According to r2SCAN meta-GGA, Na2TlInBr4 (P2/m) has a theoretical minimum direct band gap of 3.081 eV.
According to DD-r²SCANH, Cs2SrH4 (I4/mmm) (on the lattice of Cs2CaH4) has a theoretical minimum direct band gap of 5.218 eV.
As measured, NbO2F (ReO3 type, Pm-3m) has an optical gap of 3.1 eV (diffuse reflectance). According to HSE06+D3(BJ), NbO2F (Cc) has a theoretical minimum direct band gap of 3.914 eV.
In experiments on unstrained SiO2 (P42/mnm), the optical gap is 8.75 eV (single crystal, 290 K, optical absorption threshold). At the HSE06 hybrid DFT level, SiO2 (I-42d) (+3% uniaxial strain along [110], other dimensions held) shows a theoretical minimum direct band gap of 7.434 eV.
At the mTASK level, sodium zinc antimonide (NaZnSb) (P6_3mc) shows a theoretical minimum direct band gap of 0.767 eV.
As measured, CuGaS0.5Se1.5 (alloy, I-42d) at ambient pressure has a band gap of 1.87 eV (experimental value quoted from Samanta). At the evGW0@r²SCAN level, Cu2Ga2Se3S (C2) (at 3 GPa) shows a theoretical minimum direct band gap of 1.338 eV.
According to HSE06 hybrid DFT, ordered AlAs0.5Sb0.5 (Pmn2_1) (at p = 6 GPa) has a theoretical minimum direct band gap of 1.346 eV.
At the HSE06 hybrid DFT level, Sr4Mg2BiAsSb2 (Pm) (lattice fixed to that of Ba4Mg2BiAsSb2) shows a theoretical minimum direct band gap of 1.318 eV.
According to PBEsol0, antiperovskite Mg3NAs (at p = 10 GPa) has a theoretical minimum direct band gap of 2.987 eV.
At the HSE06+D3(BJ) level, ZrSe2I2 (C2/m) shows a theoretical minimum direct band gap of 1.808 eV, a harmonic mean of the directional hole effective masses of 0.988 mₑ, an isotropic shear modulus μ (Hill approximation) of 14.44 GPa, a Young's modulus E in the Hill approximation of 35.94 GPa and a VRH Poisson's ratio of 0.245.
At the rVV10 level, Zr2SnS5Se (P3m1) (at p = 1 GPa) shows a theoretical minimum direct band gap of 1.040 eV.
At the HSE06 hybrid DFT level, PbSi7C8 (R3m) shows a theoretical minimum direct band gap of 1.701 eV and a harmonic mean of the directional hole effective masses of 0.611 mₑ.
According to HSE06 hybrid DFT, CaThF6 (Fm-3m) has a theoretical minimum direct band gap of 9.129 eV, a harmonic mean of the directional hole effective masses of 1.890 mₑ, an isotropic shear modulus μ (Hill approximation) of 20.44 GPa, a Young's modulus E in the Hill approximation of 54.32 GPa, an elastic stiffness c11 of 137.9 GPa and an elastic stiffness c12 of 10.41 GPa.
At the HSE06 hybrid DFT level, SnSi7 (Pmm2) (on the lattice of GeSi7) shows a theoretical minimum direct band gap of 0.821 eV.
Measurements on unstrained ZnSe (F-43m) find a band gap of 2.58 eV (298 K). At the HSE06 hybrid DFT level, zinc-blende ZnSe (F-43m) (+3% uniaxial strain along [001], other dimensions held) shows a theoretical minimum direct band gap of 2.250 eV.
At the DFT-LDA level, TlScF6 (R-3) (at p = 15 GPa) (remark: doubtful: it relaxed to a cell whose proportions differ from the given one's by over 8%) shows a theoretical minimum direct band gap of 3.848 eV.
According to HSE06 hybrid DFT, Sc2GaAlN4 (P2/m) (+2% uniaxial strain along [100]) has a theoretical minimum direct band gap of 2.349 eV.
According to r²SCAN0, CdInAsS (R3m) (lattice fixed to that of CdInPS) has a theoretical minimum direct band gap of 2.048 eV.
At the DFT (PBEsol) level, ordered In0.2Al0.8Sb0.6As0.4 (I-4m2) shows a theoretical minimum direct band gap of 0.897 eV.
According to PBEsol+SOC, BAl2As2Sb (Pm) has a theoretical minimum direct band gap of 0.836 eV.
Experiment gives Al0.5In0.5P (alloy, F-43m) a smallest direct gap of 2.69 eV (film, 5 K). According to HSE06 hybrid DFT, InAlP2 (I-42d) (+3% biaxial strain in the (001) plane, other dimensions held) has a theoretical minimum direct band gap of 2.145 eV, a strain energy per atom of 21.56 meV atom⁻¹ and an average of the two in-plane principal stresses (tension taken as positive) of 4.731 GPa.
According to HSE06@PBE, cadmium carbodiimide (CdCN2) (R-3m) (-0.75% strain applied along the [1-100] axis) has a theoretical minimum direct band gap of 3.597 eV.
According to HSE06 hybrid DFT, ordered Cd0.25Hg0.25Zn0.5Se (P3m1) (sheared by +6.75% between the [11-20] and [1-100] axes) has a theoretical minimum direct band gap of 0.920 eV, a strain energy per atom of 7.090 meV atom⁻¹ and a shear stress τ of 1.283 GPa.
At the M08-HX level, CdAlSbTe (R3m) (lattice fixed to that of CdAlBiTe) shows a theoretical minimum direct band gap of 3.718 eV.
At the PBE0+SOC level, Ca2ThS4 (Cmmm) shows a theoretical minimum direct band gap of 4.170 eV.
According to DFT (PBEsol), Ga2SiTe (I-42d) (-2% strain applied along the [001] axis) has a theoretical minimum direct band gap of 0.831 eV.
According to DD-RSH-CAM, ScInAl2O6 (P-3m1) has a theoretical minimum direct band gap of 6.264 eV.
At the DD-RSH-CAM+SOC level, ordered MgSe0.25Te0.75 (I-42m) (biaxially strained by +1.6% in the (001) plane, cell otherwise fixed) shows a theoretical minimum direct band gap of 3.303 eV.
According to HSE06 hybrid DFT, Pb2Sn2Se2TeS (Cm) (+0.8% uniaxial strain along [010]) has a theoretical minimum direct band gap of 0.584 eV, a strain energy per atom of 0.345 meV atom⁻¹ and an applied uniaxial stress (σ > 0 for tension) of 0.449 GPa.
According to HSE06 hybrid DFT, CdZnS2 (P-4m2) (at 1.5 GPa) has a theoretical minimum direct band gap of 2.630 eV.
At the rVV10 level, Bi2GeSb2Te7 (P-3m1) shows a theoretical minimum direct band gap of 0.259 eV.
Experiment gives unstrained HgTe (zincblende, F-43m) a band gap of 0.0 eV (298 K, zero-gap, direct). At the TASK level, mercury(II) telluride (HgTe) (P3_221) (biaxial ε∥ = -2%, (11-20) plane) shows a theoretical minimum direct band gap of 1.239 eV.